DFT results

At the MACE-MPA-0+D3(BJ) (machine-learned potential) level, Pt$_2$HfSe$_6$ (C2/m, No. 12) shows a cell volume per atom of 22.4 Å^3/atom.
At the PBEsol level, GaAl$_3$N$_4$ (P6$_3$mc, No. 186) shows a mass per unit volume of 4.014 g/cm3, an avg. NN distance r$_{NN}$ of 1.898 Å, an a-axis lattice constant of 6.256 Å, a unit cell dimension c of 5.045 Å, a mean interatomic distance between gallium and its 4 nearest neighbouring atoms of 1.949 Å and a mean interatomic distance between aluminum and its 4 nearest neighbouring atoms of 1.894 Å.
According to PET-OMat-S (machine-learned potential), neutral $\mathrm{V_{Sb}}$ (site 1 of 2) in Ga$_3$AsSb$_2$ (P3m1, No. 156) (24-atom simulation cell, with respect to the elemental phases) has a defect formation enthalpy ΔH$_f$ of 2.43 eV.
At the LDA level, a (10-10)-oriented surface of delafossite copper indium oxide (3.8 Å thick film) shows a calculated band gap of 0.00 eV.
According to SevenNet-l3i5 (machine-learned potential), In5GaAl2P8 (Fmm2) has a cell volume per atom of 24.3 Å^3/atom.
According to HSE06, the (010) surface of alpha-CsSO2F (Pnma) (12.6 Å film) has a calculated E$_g$^dir of 5.867 eV.
According to r2SCAN, an atomically thin sheet of Sc$_2$Sb$_2$Se$_3$Te$_3$ (remark: doubtful) has a conduction band minimum below the vacuum level of 4.60 eV.
At the LDA level, a (11-20)-oriented surface of AgSrAs (P6$_3$/mmc, No. 194) (8.9 Å thick film) shows an E$_{vac}$ − E$_{VBM}$ of 3.92 eV.
According to r2SCAN, a (110)-oriented surface of Al$_2$GaScP$_4$ (P4/mmm, No. 123) (12.9 Å thick film) has an E$_{surf}$ of 0.58 J/m².
At the WC level, the (111) surface of L12 Fe3Pt (Pm-3m) (8.5 Å film) shows a total magnetic moment per atom of 2.12 Bohr magnetons per atom.
At the PBEsol level, a (010)-oriented surface of AgAu$_3$ (C2/m, No. 12) (5.7 Å thick film) shows an E$_{surf}$ of 1.23 J/m².
At the r2SCAN level, Ge$_5$SiN$_8$ (R-3m, No. 166) shows an a-axis lattice constant of 5.760 Å and a unit cell dimension c of 14.09 Å.
At the HSE06@PBE level, AlGa$_2$In$_3$N$_6$ (Cm, No. 8) shows a calculated widest gap in the density of states around E$_F$ of 1.743 eV and a calculated E$_{LUMO}$ − E$_{HOMO}$ of 1.743 eV.
According to HSE06@PBE, a (001)-oriented surface of zirconium disulfide (P2$_1$/c, No. 14) (6.2 Å thick film) has an E$_{vac}$ − E$_{VBM}$ of 6.99 eV. Experiment gives ZrS2 (P-3m1) an ionisation energy of 6.9 eV (single crystal, (001) face, photoemission threshold).
According to HSE06@PBE, cesium hexafluorostannate (P-3m1, No. 164) has a calculated band gap of 8.02 eV.
According to r²SCAN+rVV10, a (110)-oriented surface of metacinnabar (mercury sulfide) (12.5 Å thick film) has an E$_{vac}$ − E$_{VBM}$ of 5.77 eV. Experimentally, HgS (phase not stated) has an ionisation energy of 5.9 eV (photoelectric threshold).
According to PBE, the (11-20) surface of LaI (P63/mmc) (6.0 Å film) has a work function φ of 2.51 eV.
According to LDA, a (010)-oriented surface of Ta$_2$CSe (Imm2, No. 44) (4.8 Å thick film) has a work function φ of 4.88 eV.
According to GFN1-xTB (tight binding), neutral $\mathrm{V_{Si}}$ (site 3 of 7) in Si$_7$CGe$_6$ (R3m, No. 160) (42 atoms per supercell) has an electronic DOS in a window of about ±0.4 eV centered on the Fermi energy of 0.313 states/eV per atom.
According to LAK, a (11-20)-oriented surface of lanthanum lutetium oxide (P3m1, No. 156) (7.5 Å thick film) has an E$_{vac}$ − E$_{VBM}$ of 4.46 eV.
At the RPBE level, a (10-10)-oriented surface of InSc$_2$N$_3$ (P-3m1, No. 164) (11.1 Å thick film) shows a conduction band minimum below the vacuum level of 2.86 eV.
At the PBEsol level, the (11-20) surface of TaNb3N4 (P-6m2) (7.4 Å film) shows an electronic DOS in a window of about ±0.2 eV centered on the Fermi energy of 0.492 states/eV per atom.
At the HSE06@PBE level, a (11-20)-oriented surface of MgCdSSe (R3m, No. 160) (6.3 Å thick film) shows a calculated band gap of 3.06 eV.
At the LDA level, NiCoGe$_2$ (Pmn2$_1$, No. 31) shows an electronic DOS in a window of about ±0.2 eV centered on the Fermi energy of 0.414 states/eV per atom.